Simulation summary

In experiments on CsCa2Nb3O10 (Pna21), the band gap is 3.65 eV (powder, diffuse reflectance). When Dion–Jacobson CsCa$_{2}$Nb$_{3}$O$_{10}$ in P4/mmm is calculated with hybrid DFT (HSE06), the theoretical E$_{gap}$ is 3.00 eV. We ran DFT (r2SCAN) on HfPtSi in P2$_{1}$/m and found that its theoretical E$_{gap}$ is 0.00 eV. Experiment gives V6C5 (phase not stated) a band gap of 0 eV (metallic, no gap). When monoclinic V$_{6}$C$_{5}$ in C2/m is calculated with DFT (r2SCAN), the theoretical E$_{gap}$ is 0.00 eV. We ran r²SCAN+U on Fe$_{3}$Al$_{2}$Si$_{3}$O$_{12}$ in Cc and found that its theoretical E$_{gap}$ is 3.20 eV. Experiment gives PbHfO3 (perovskite, Pbam) a band gap of 3.4 eV (optical measurement). When lead hafnate in R3c is calculated with DD-RSH-CAM with spin-orbit coupling, the theoretical E$_{gap}$ is 4.33 eV. When YMnPO in P4/nmm is calculated with DFT (r2SCAN), the theoretical E$_{gap}$ is 0.68 eV. When RbKBr$_{2}$ in Fm$\bar{3}$m is calculated with an optimally tuned hybrid with spin-orbit coupling, the theoretical E$_{gap}$ is 7.22 eV. We ran hybrid DFT (HSE06) on Ra$_{2}$AuSb in Fm$\bar{3}$m and found that its theoretical E$_{gap}$ is 1.11 eV.